Calculated properties

1. Zn3CdS4 (Amm2, orthorhombic): evGW@r2SCAN theoretical bandgap energy 3.55 eV [measured: Cd0.25Zn0.75S (alloy, P63mc): band gap = 3.2 eV (film, optical absorption)]
2. HgSb2Se2Cl2 (C2/m), +2.4% biaxial strain in the (001) plane, other dimensions held: GW (G0W0@PBE) theoretical bandgap energy 1.59 eV
3. Ga2AgLa (R-3m, rhombohedral): HSE12s theoretical bandgap energy 0.00 eV
4. WPt2 (Immm): HISS theoretical bandgap energy 0.00 eV
5. FeBaSeO6 (P312, trigonal): PBEsol+SOC theoretical bandgap energy 0.16 eV
6. Cd2STe (Pmn21, orthorhombic): HSE06 theoretical bandgap energy 1.20 eV
7. cubic Hf3N4: HISS theoretical bandgap energy 2.44 eV [measured: band gap = 1.8 eV (at an unstated temperature, by x-ray absorption and emission)]
8. PdZr2Sb3 (P-4m2, tetragonal), +3% biaxial strain in the (001) plane: PBEsol+DMFT theoretical bandgap energy 0.00 eV
9. Nb5TaN6 (P-6m2, hexagonal): HSE06 theoretical bandgap energy 0.00 eV
10. Sc7YSr4O16 (Pm, monoclinic): HSE06 (remark: doubtful: the cell isn't fully relaxed) theoretical bandgap energy 5.19 eV
11. Ti2NbTaC2 (P3m1, trigonal), on the lattice of TaNbMo2C2: LDA theoretical bandgap energy 0.00 eV
12. ScHg2AgSe4 (I-42m, tetragonal), on the lattice of AgHg2AlSe4: SOGGA theoretical bandgap energy 0.63 eV
13. CuGePAs (R3m, rhombohedral): HSE06 theoretical bandgap energy 0.00 eV
14. GaNb3C2 (P63/mmc, hexagonal): HSE06 theoretical bandgap energy 0.00 eV
15. Ca2KCsAs2 (P4mm, tetragonal): DD-r2SCANH theoretical bandgap energy 2.37 eV
16. Mg2Sc2Ni (I4/mmm), +2% biaxial strain in the (001) plane: r2SCAN theoretical bandgap energy 0.00 eV
17. Hg2SnSiBi4 (I-4, tetragonal): HSE06 theoretical bandgap energy 0.00 eV
18. RuHfN2 (Pmma, orthorhombic): HSE06 theoretical bandgap energy 0.00 eV
19. Ga5N4 (R-3m): HSE06+D3(BJ) theoretical bandgap energy 0.00 eV
20. MgCd4Se2Te3 (R3m): GW (G0W0@r2SCAN) theoretical bandgap energy 1.33 eV
21. B4 ZnO, +1.6% biaxial strain in the (11-20) plane: DD-r2SCANH theoretical bandgap energy 2.60 eV [measured: unstrained ZnO (P63mc): band gap = 3.4 eV (0 K)]
22. Pt3O8 (R-3, rhombohedral): HISS theoretical bandgap energy 0.00 eV
23. BaSb2O6 (P4/mmm, tetragonal), -2% biaxial strain in the (001) plane: HSE06 (remark: doubtful) theoretical bandgap energy 0.99 eV
24. YCa2S3 (P-3m1, trigonal), -1.5% uniaxial strain along [0001]: LDA theoretical bandgap energy 0.00 eV
25. TaAu5 (C2/m), at 9 GPa: HISS+SOC theoretical bandgap energy 0.00 eV
26. AlGaBP3 (C2221, orthorhombic), on the lattice of GaAlBAs3: DD-RSH-CAM theoretical bandgap energy 2.07 eV
27. MoP2 (C2/m, monoclinic), at 6 GPa: HSE06 theoretical bandgap energy 0.00 eV [measured: MoP2 (orthorhombic Cmc21) at ambient pressure: band gap = 0 eV (metallic, no gap)]
28. AgPt (P4/nmm): LDA theoretical bandgap energy 0.00 eV
29. Al2Cu2TeSeS2 (P1, triclinic): HISS theoretical bandgap energy 2.88 eV
30. BiInRb2I6 (R-3, rhombohedral): revM06 theoretical bandgap energy 2.87 eV
31. γ'-MoC, at 12 GPa: r2SCAN+SOC theoretical bandgap energy 0.00 eV [measured: MoC (phase not stated) at ambient pressure: band gap = 0 eV (a metal, no gap)]
32. HgBr2 (P3m1, trigonal): HSE06 theoretical bandgap energy 2.39 eV [measured: HgBr2 (Cmc21): band gap = 3.6 eV (diffuse reflectance)]